r2SCAN+rVV10 predicts that diindium tritelluride (In₂Te₃) [Imm2] has an average volume per atom of 36.0 Å3/atom. When In2Te3 (F-43m) is measured, the volume is 35.18 Å³/atom (diffraction).
DFT-r2SCAN predicts that Rh₄Nb₅B₆ [Cc] has an average volume per atom of 11.7 Å3/atom.
r2SCAN+rVV10 gives AlMn₃MoAs₄ [Pm] an average volume per atom of 18.3 Å3/atom.
DFT-r2SCAN predicts that Bi₃Pd₂YSr [Pm] has an average volume per atom of 27.2 Å3/atom.
r2SCAN+rVV10 predicts that Ag3InHfO5 [P31m] has an average volume per atom of 14.7 Å3/atom.
DFT-r2SCAN predicts that ZnAl2SiN4 [Cmc21] (no spin) has an average volume per atom of 10.3 Å3/atom.
r2SCAN+rVV10 predicts that VMg₂Se₄F [P2₁/m] has an average volume per atom of 20.4 Å3/atom.
DFT-r2SCAN gives Ti4Mn3Fe [Im-3m] an average volume per atom of 13.8 Å3/atom.
DFT-r2SCAN predicts that NiTiGe [R3m] has an average volume per atom of 14.5 Å3/atom.
DFT-r2SCAN predicts that CuPtFeCrW₄ [Pbcm] has an average volume per atom of 14.7 Å3/atom.
r2SCAN+rVV10 predicts that PtZnAg₂S₄ [P2/c] has an average volume per atom of 19.5 Å3/atom.
r2SCAN+rVV10 gives Ca₂Bi₂SiO₁₂P₂ [P1] an average volume per atom of 14.0 Å3/atom.
DFT-r2SCAN predicts that AlY₂ [P6₃/mmc] has an average volume per atom of 26.7 Å3/atom.
DFT-r2SCAN predicts that InPtSi₂ [P2₁/c] has an average volume per atom of 18.3 Å3/atom.
DFT-r2SCAN gives Mo₁₃V₆N₂₀ [P-3] an average volume per atom of 9.6 Å3/atom.
r2SCAN+U predicts that Ir₂CoNiO₆ [Pmn2₁] has an average volume per atom of 10.7 Å3/atom.
optB86b-vdW predicts that Cu₂GeSb₂S₆ [C2] has an average volume per atom of 23.5 Å3/atom.
DFT-r2SCAN gives Cu2PtSi [Cmcm] an average volume per atom of 12.7 Å3/atom.
DFT-r2SCAN gives FeMnYCaC₄ [Pmm2] an average volume per atom of 12.7 Å3/atom.
r2SCAN+rVV10 gives In₂SbTe₅ [P-3m1] an average volume per atom of 33.8 Å3/atom.
r2SCAN+rVV10 gives RuGa₂O₇ [P-1] an average volume per atom of 12.3 Å3/atom.
r2SCAN+U gives NiFe2O4 [C2/m] an average volume per atom of 10.3 Å3/atom.
r2SCAN+rVV10 gives Cs10Sn4Te3 [I-42m] an average volume per atom of 48.1 Å3/atom.
r2SCAN+rVV10 predicts that NiBSb₂ [P-4m2] has an average volume per atom of 18.1 Å3/atom.